First-principles data

* Cl (space group I-43m, cubic): r²SCAN+D3(BJ) volume 45.6 Å³/atom; vs experiment: Cl (Cmce): volume = 29.05 Å³/atom (diffraction)
* Zr4Au4AlGa3 (space group P-43m, cubic), uniaxial strain ∥ [001]: +2%: GGA-PBEsol volume 20.3 Å³/atom
* Sr3MgFe2O9 (space group P-3m1): r²SCAN volume 11.3 Å³/atom
* Hf3Si2N (space group P-3m1, trigonal): GGA-PBEsol volume 15.8 Å³/atom
* Si3GeC4 (space group Amm2, orthorhombic), P = 12 GPa: GFN1-xTB (tight binding) volume 11.4 Å³/atom
* tetragonal Nb4N3, uniaxial strain ∥ [110]: +1.5%: GGA-PBEsol volume 11.7 Å³/atom
* CrMoPAs3 (space group Cm, monoclinic): r²SCAN volume 15.4 Å³/atom
* In2Ga3P4As (space group Cm), -2% uniaxial strain along [100]: GGA-PBEsol volume 22.3 Å³/atom
* scheelite-type SmAsO4: MACE-MPA-0 (machine-learned potential) volume 12.8 Å³/atom
* RuWMoO8 (space group Cm): MACE-MPA-0 (machine-learned potential) volume 14.0 Å³/atom
* WMo4Al3 (space group I4/mcm, tetragonal): r²SCAN volume 15.3 Å³/atom
* PtPd2Tl (space group P4/mmm, tetragonal): LAK volume 18.1 Å³/atom
* Mo2Re2S5TeSe2 (space group Pm, monoclinic): r²SCAN+D3(BJ) volume 19.3 Å³/atom
* Mo2S2SeTe (space group P3m1, trigonal), -2% equibiaxial strain in (0001): r²SCAN+D3(BJ) volume 19.5 Å³/atom
* InAl5P2As4 (space group P3m1, trigonal), P = 2 GPa: GGA-PBEsol volume 22.3 Å³/atom
* NaIrS2 (space group P-3m1, trigonal): r²SCAN volume 17.9 Å³/atom
* Pt4Ag2InGa (space group P4/mmm, tetragonal), +1% equibiaxial strain in (001): GGA-PBEsol volume 15.9 Å³/atom
* WRu8 (space group I4/mmm, tetragonal): MACE-MPA-0 (machine-learned potential) volume 14.3 Å³/atom
* LiSmS2 (space group R-3m, rhombohedral): GGA-PBEsol volume 20.4 Å³/atom
* NpMn2Si2 (space group P4/mmm, tetragonal): GGA-PBEsol volume 14.8 Å³/atom
* C9H6FNO3S (space group P-1): LDA volume 9.6 Å³/atom; vs experiment: volume = 11.53 Å³/atom (298 K, diffraction)
* GaVO4 (space group Pnc2, orthorhombic): HSE volume 9.7 Å³/atom
* C6H18Si2Po (space group C2/c, monoclinic): PET-MAD-S 1.6+D3(BJ) (machine-learned potential) volume 11.0 Å³/atom
* NiIr2Cu3 (space group Pmmm, orthorhombic): r²SCAN volume 12.4 Å³/atom
* TiS (space group P-6m2, hexagonal), P = 16 GPa: vdW-DF3-opt2 volume 13.4 Å³/atom; vs experiment: TiS (R-3m) at ambient pressure: volume = 14.86 Å³/atom (diffraction)
* BaSrZrTiO6 (space group F-43m): rigid-ion Morse (force field) volume 13.4 Å³/atom
* SnSe2 (space group R-3m, rhombohedral): rev-vdW-DF2 volume 27.0 Å³/atom; vs experiment: SnSe2 (P-3m1): volume = 25.73 Å³/atom (diffraction)
* Ti2ZnGa3 (space group Cmmm), -1% uniaxial strain along [100]: GGA-PBEsol volume 14.8 Å³/atom
* InGa6P7 (space group I-4m2, tetragonal), +2% equibiaxial strain in (110): GGA-PBEsol volume 21.2 Å³/atom
* In5SbAlN7 (space group R3m): r²SCAN volume 12.4 Å³/atom
* Hf2Mn3Ru (space group R-3m): LDA (remark: doubtful) volume 13.7 Å³/atom
* Sr3Ga2As4 (space group C2/c, monoclinic), +0.8% equibiaxial strain in (100): HSE volume 27.4 Å³/atom